| Formula | Symmetry | System | Functional | Remark | Result | experiment |
|---|---|---|---|---|---|---|
| ZnYGaSe₂STe | P1, No. 1 | - | DFT (r2SCAN) | doubtful: it relaxed to a cell whose proportions differ from the given one's by over 8% | formation enthalpy -1.09 eV/atom | - |
| ordered Zn₀.₂₅Cd₀.₇₅S | Pm3̄m, No. 221 | - | SevenNet-0 (machine-learned potential) | - | maximum zone-centre vibrational frequency of the computational cell 227.2 cm-1 | - |
| TiPd2Cu | I4/mmm | - | DFT (PBEsol) | - | second-order elastic constant C13 155.6 GPa; second-order elastic constant C33 269.9 GPa; second-order elastic constant C44 102.7 GPa; intraband plasma frequency ωp (isotropic average) 4.227 eV; in-plane Drude plasma frequency 3.759 eV; mean ρ0 × λ over crystal directions 13.08 10⁻¹⁶ Ω m² | - |
| Y₂ZnIn | P4/mmm, No. 123 | - | DFT (r2SCAN) | - | frequency of the lowest Γ-point optical mode (negative values denote imaginary frequencies) 102.7 cm-1 | - |
| MnSc₂O | R3m, No. 160 | - | DFT (r2SCAN) | - | frequency of the lowest Γ-point optical mode (negative values denote imaginary frequencies) 122.8 cm-1 | - |
| Zr₂Fe₂Al | Immm, No. 71 | +3% uniaxial strain along [100] | EAM (force field) | without LO-TO splitting | highest Γ-point phonon frequency 338 cm-1 | - |
| MgY₂GeO₆ | R3̄, No. 148 | - | BLYP | - | atomic volume 12.0 Å³/atom | - |
| Ti2MoNi | P4/mmm | - | DFT (r2SCAN) | doubtful | ⟨vF⟩ 3.043 10⁵ m/s | - |
| Ti₆Zn₂C | P6̄2m, No. 189 | - | hybrid DFT (HSE06) | - | atomic volume 14.7 Å³/atom | - |
| cubic TiS₂ | - | - | DFT (PBEsol) | - | atomic volume 18.5 Å³/atom | TiS2 (C2/m): volume = 39.12 Å³/atom (diffraction) |
| YCd₂SbO₆ | R3, No. 146 | - | DD-RSH-CAM | - | calculated band gap Eg 4.78 eV | - |
| RhPdZnAl | P4mm, No. 99 | -1.5% uniaxial strain along [110] | PET-MAD-S 1.6 (machine-learned potential) | - | atomic volume 13.6 Å³/atom | - |